DFT results

crystal, space group, case, measured, theory, result
InGa2AlSb4, "Pm, monoclinic", -, -, GGA-PBEsol, length of lattice vector a 6.207 Å; b-axis lattice constant 4.405 Å; lattice parameter c 8.826 Å; crystallographic density D_x 5.286 g cm⁻³; mean NN distance 2.670 Å; cell angle beta (conventional cell) 90.03 deg
ZnI2O6, "P21, monoclinic", -1.5% biaxial strain in the (001) plane, "ZnI2O6 (monoclinic, P21): a = 5.465, b = 10.952, c = 5.129 Å (300 K, c setting, powder XRD, on the paper's own axes); unstrained ZnI2O6 (phase not stated): density = 5.063 g/cm³ (278 K)", r²SCAN, length of lattice vector a 5.414 Å; b-axis lattice constant 5.042 Å; lattice parameter c 9.530 Å; crystallographic density D_x 5.300 g cm⁻³; mean NN distance 1.846 Å; shortest O–neighbor distance in the first coordination shell 1.819 Å